According to r2SCAN, orthorhombic BaS2 [Immm] (remark: without LO-TO splitting) has an ω_max(Γ) of 487 cm^-1. As measured, BaS2 (C2/c) has a highest zone-centre phonon of 474 cm⁻¹ (nanostructure, Raman).
At the OFR2 level, TiTaAl2 [P2/m] (remark: doubtful: it includes the strain energy of another functional's geometry) shows a formation energy of -0.14 eV per atom.
According to PET-OMAD-S (machine-learned potential), NaMg2InSeS3 [Cm] has a G_VRH of 11.93 GPa, an aggregate Young's modulus Y (VRH) of 32.83 GPa, a maximum zone-centre phonon frequency ω_max of the modelled cell of 330.6 cm^-1, a formation energy referenced to the I-42m phases of NaMg2InSe4 and NaMg2InS4 of 1.817 meV atom⁻¹, a Poisson's ratio (Voigt–Reuss–Hill average) of 0.376 and a vL (polycrystal) of 4.489 km s⁻¹.
According to HISS, cubic GaSb [Fm-3m] has a density of states N(E) averaged over approximately EF ± 0.2 eV of 0.496 states/eV per atom and an average electron speed at the Fermi level of 12.76 10⁵ m/s.
At the BEEF-vdW level, orthorhombic ScNi4Al [Cmmm] (remark: without LO-TO splitting) shows an ω_max(Γ) of 438 cm^-1.
At the HSE06 level, cubic Li2TiTeO6 [Fm-3m] shows an E_onset (α = 10 μm⁻¹) of 4.913 eV, a R(589 nm) of 10.74 %, a n at 589 nm of 1.975, an imaginary part of the refractive index at 589 nm of 0.000, a n at 193 nm of 1.542 and an imaginary part of the refractive index at 193 nm of 1.085.
According to PBEsol, orthorhombic In4PSb3 [Amm2] (constrained to the Ga4PSb3 lattice) (remark: doubtful: the cells may differ in a second way, such as a distortion that only some of them made, so their differences needn't come from the stated change) has a computed bandgap energy of 0.00 eV.
According to rev-vdW-DF2, orthorhombic Rb2Na2HfTe4 [C222] has a directionally averaged hole effective mass (harmonic mean) of 0.833 m0.
At the MACE-MPA-0 (machine-learned potential) level, trigonal MgCd2As2 [P-3m1] shows a formation energy of -0.23 eV per atom.
According to r²SCANh, trigonal BaSrAg2P2 [P-3m1] has a computed minimum direct band gap of 1.198 eV.
According to r²SCANh, triclinic Ti2Sn2Te3SSe4 [P1] has a computed bandgap energy of 0.92 eV.
According to EAM (force field), tetragonal TiPt6Pd [P4/mmm] has a frequency of the lowest Γ-point optical mode (negative values denote imaginary frequencies) of 66.54 cm^-1.
According to r2SCAN, InScB2N4 [I-42m] (on the lattice of InGaB2N4) has a mean nearest-neighbor separation of 1.738 Å and an average distance from the Sc site to its 4 nearest neighbors of 2.000 Å.
According to PBEsol, orthorhombic AgTaPt2 [Pmm2] has an incompressibility of 237 GPa.
At the r2SCAN level, rhombohedral Sc4Al3N7 [R3m] shows a ρ_calc of 4.238 g/cm3, a mean nearest-neighbor separation of 2.141 Å, an a-axis length of 3.054 Å, a c of 52.21 Å and an average distance from the Al site to its 6 nearest neighbors of 2.098 Å.
At the PET-OMat-S+D3(BJ) (machine-learned potential) level, trigonal In2GaN3 [P-3m1] (-1% biaxial strain parallel to (0001)) shows an isotropic average of the lattice thermal conductivity tensor at 300 K of 5.307 W m-1 K-1, a basal-plane (⊥ c) lattice thermal conductivity at T = 300 K of 5.075 W m-1 K-1, a c-axis phonon thermal conductivity κph at T = 300 K of 5.769 W m-1 K-1 and a κl,avg (300 K, no isotope scattering) of 5.314 W m-1 K-1.
According to SG4, Ti2Sn [Cmmm] has a formation energy of -0.41 eV per atom.
At the HSE06 level, tetragonal CaFe2Si2 [I4/mmm] (uniaxial strain ε = +2% along [100]) shows a density of states N(E) averaged over approximately EF ± 0.2 eV of 0.398 states/eV per atom, a DOS spin polarization near EF of -21.94 % and a maximum atom-resolved spin moment of 3.057 μ_B.
At the EAM (force field) level, cubic Fe2Pt [Fd-3m] (remark: without LO-TO splitting) shows an ω_max(Γ) of 503 cm^-1.
At the HSE06 level, rhombohedral Na2LiAg3C6 [R32] shows a computed bandgap energy of 3.20 eV.
According to r2SCAN, tetragonal Cd2SnSiSb4 [I-42m] has an atomic volume of 32.6 Å^3/atom.
At the r2SCAN level, hexagonal Ba2Mg2Bi2O [P63/mmc] shows a ρ_calc of 6.028 g/cm3, a mean nearest-neighbor separation of 2.593 Å, an a-axis length of 4.858 Å, a c of 20.41 Å and an average distance from the Bi site to its 3 nearest neighbors of 2.940 Å.
According to PBEsol, Na2Bi2O2SSe [P4mm] (+0.75% uniaxial strain along [001]) has an atomic volume of 18.9 Å^3/atom.
At the SCAN0 level, orthorhombic SiC [Imm2] (+3% biaxial strain parallel to (001)) shows a computed minimum direct band gap of 3.268 eV. In experiments on unstrained SiC (3C, F-43m), the smallest direct gap is 5.8 eV (X5v-X1c critical point transition, assigned with band calculation, reflectivity).
At the PBEsol level, tetragonal HfPtAg2 [I4/mmm] shows a formation energy of -0.41 eV per atom.
At the vdW-DF2 level, hexagonal YAlCO [P63mc] shows an atomic volume of 14.1 Å^3/atom.
At the HSE06 level, beta-cristobalite SiO2 [I-42d] (+1.5% biaxial strain parallel to (100)) shows an atomic volume of 16.1 Å^3/atom. In experiments on unstrained SiO2 (P3121), the volume is 12.56 Å³/atom (diffraction).
According to PBEsol, rhombohedral Ti3Mo3PtAl [R3] has an atomic volume of 15.3 Å^3/atom.
According to LDA, tetragonal MgAg2GeS4 [I-42m] has a G_VRH of 16.02 GPa, an aggregate Young's modulus Y (VRH) of 44.66 GPa, a single-crystal elastic constant C11 of 81.12 GPa, a single-crystal elastic constant C12 of 64.62 GPa and a single-crystal elastic constant C13 of 63.18 GPa.
According to PET-OMat-S (machine-learned potential), Cs2MoF5 [P4/mmm] (+0.75% biaxial strain in the (001) plane) (remark: not the ground state) has an energy relative to the unstrained structure of 0.279 meV atom⁻¹ and a direction-averaged in-plane stress σip (positive for tension) of 0.239 GPa.
According to GW (G0W0 from r²SCAN), orthorhombic Li3PSe4 [Pmn21] has a computed bandgap energy of 3.62 eV.
At the LDA level, LaPd4Au [Cmmm] (remark: doubtful: it includes the strain energy of another functional's geometry) shows a formation energy of -0.57 eV per atom.